DFT results

Bi₂Fe₄O₉ in P2₁/c
functional: PBE+U
mean atomic volume: 14.2 A^3/atom
lab value: Bi2Fe4O9 (Pbam): volume 13.34 Å³/atom (diffraction)

MoReSe₄ in P-6m2
functional: PBE+D3(BJ)
mean atomic volume: 19.3 A^3/atom

pyrochlore Pb₂Nb₂O₇, -2.4% (001) biaxial strain
functional: DFT (PBE)
mean atomic volume: 13.9 A^3/atom

Ni₃Cu₂Al₅ in P4/mmm, -3% axial strain in the [110] direction
functional: PET-OMat-S (machine-learned potential)
mean atomic volume: 12.4 A^3/atom

anatase-type zirconia in I4₁/amd, -1.5% (001) biaxial strain
functional: DFT (PBEsol)
mean atomic volume: 14.1 A^3/atom
lab value: unstrained ZrO2 (P21/c): volume 11.74 Å³/atom (diffraction)

MgHfSi in P63/mmc
functional: DFT (PBEsol)
mean atomic volume: 17.4 A^3/atom

Sr2NbSnO6 in P4/m
functional: DFT (PBEsol)
mean atomic volume: 13.5 A^3/atom

HgZnTe2 in P-4m2
functional: PBEsol+SOC
mean atomic volume: 31.1 A^3/atom

HfSn3S8 in P4/mmm, at 5 GPa
functional: DFT (PBEsol)
mean atomic volume: 19.9 A^3/atom

θ-alumina, +0.8% (001) biaxial strain
functional: DFT (PBE)
mean atomic volume: 9.7 A^3/atom
lab value: unstrained Al2O3 (C2/m): volume 9.37 Å³/atom (diffraction)

CaCd₂P₂ in P-3m1, under an applied pressure of 3 GPa
functional: DFT (PBE)
mean atomic volume: 21.7 A^3/atom
lab value: CaCd2P2 (P-3m1) at ambient pressure: volume 22.28 Å³/atom (diffraction)

CuAl₂B₆ in R-3m
functional: DFT (PBEsol)
mean atomic volume: 8.4 A^3/atom

manganese diselenide in Pa-3, +1% (001) biaxial strain
functional: DFT (PBEsol)
remark: not the ground state
mean atomic volume: 16.5 A^3/atom

hexagonal-diamond germanium
functional: GFN1-xTB (tight binding)
mean atomic volume: 24.3 A^3/atom
lab value: Ge (Fd-3m): volume 22.64 Å³/atom (298 K, diffraction)

D023 zirconium trialuminide in I4/mmm
functional: DFT (r2SCAN)
mean atomic volume: 17.2 A^3/atom
lab value: volume 17.26 Å³/atom (diffraction)

sulfur in P3₁21
functional: DFT (PBE)
remark: doubtful: it relaxed to a cell whose proportions differ from the given one's by over 8%
mean atomic volume: 33.1 A^3/atom
lab value: S (Fddd): volume 25.52 Å³/atom (diffraction)

CoZn in P6/mmm, nonmagnetic calculation
functional: DFT (PBE)
mean atomic volume: 14.2 A^3/atom

silicon carbide in P3m1, -1.5% (0001) biaxial strain
functional: PET-OMat-S (machine-learned potential)
mean atomic volume: 10.2 A^3/atom
lab value: unstrained SiC (R3m): volume 10.33 Å³/atom (diffraction)

BaFe₂PbO₆ in P4/mmm, -1.6% (001) biaxial strain
functional: DFT (PBEsol)
mean atomic volume: 11.3 A^3/atom

TiCoCuPt in P4mm
functional: PET-OMat-S (machine-learned potential)
mean atomic volume: 13.5 A^3/atom

ordered Hf₀.₅Zr₀.₅O₂ in P-4m2, -2% axial strain in the [100] direction
functional: PET-OMAD-S (machine-learned potential)
mean atomic volume: 10.9 A^3/atom

TiVSi₄ in Amm2, -1.2% (010) biaxial strain
functional: PET-OMat-S (machine-learned potential)
mean atomic volume: 13.5 A^3/atom

B1 cesium chloride, -1% axial strain in the [110] direction
functional: revPBE+D3
mean atomic volume: 45.7 A^3/atom
lab value: unstrained CsCl (Fm-3m): volume 43.24 Å³/atom (diffraction)

MnSeTe in P2₁/c, -2.4% axial strain in the [001] direction
functional: DFT (PBEsol)
mean atomic volume: 19.2 A^3/atom

rocksalt indium arsenide
functional: DFT (PBEsol)
mean atomic volume: 22.6 A^3/atom
lab value: InAs (F-43m): volume 27.79 Å³/atom (diffraction)

Sn₂CO₂ in I-4m2, under an applied pressure of 6 GPa
functional: DFT (PBE)
mean atomic volume: 14.1 A^3/atom

ordered Ge₁.₅Si₁.₅N₄ in Cc
functional: DFT (PBEsol)
mean atomic volume: 11.5 A^3/atom

tetragonal SrZrO3 in I4/mcm
functional: DFT (PBEsol)
mean atomic volume: 13.7 A^3/atom
lab value: SrZrO3 (Pnma): volume 13.79 Å³/atom (diffraction)

MoTaNbC₃ in P3m1
functional: MACE-MPA-0 (machine-learned potential)
mean atomic volume: 11.1 A^3/atom

cadmium telluride in I-4m2
functional: DFT (PBEsol)
remark: doubtful
mean atomic volume: 26.6 A^3/atom
lab value: CdTe (F-43m): volume 34.01 Å³/atom (diffraction)

AlInO₃ in R3c
functional: DFT (LDA)
mean atomic volume: 10.0 A^3/atom

In2GaAl3Sb3As3 in Cm
functional: DFT (PBEsol)
mean atomic volume: 27.6 A^3/atom